Rb2N2O3S3 in Pm | DFT (PBEsol) (remark: doubtful) | harmonic average of the effective mass of holes over crystal directions: 4.648 m_e
TaGe2Sb in R3m, +2% biaxial strain in the (0001) plane | r2SCAN meta-GGA | mean density of states in a window of roughly ±0.2 eV centred on E_F: 0.529 states/eV per atom | ⟨v_F⟩: 3.515 10⁵ m/s | energy difference ΔE with respect to the unstrained lattice: 6.757 meV per atom | average in-plane stress (tensile positive): 2.579 GPa
scandium oxide in R-3c | vdW-DF-C09 (remark: doubtful: it includes the strain energy of another functional's geometry) | formation enthalpy: -3.96 eV per atom; vs experiment: Sc2O3 (Ia-3): formation enthalpy -1908 kJ/mol, or -3.956 eV/atom (298 K, Kubaschewski thermochemical tables)
h-boron nitride, +1.5% biaxial strain in the (0001) plane, other dimensions held | rev-vdW-DF2 | calculated band gap: 3.35 eV; vs experiment: unstrained BN (hexagonal, P63/mmc): band gap 6.4 eV (approximate)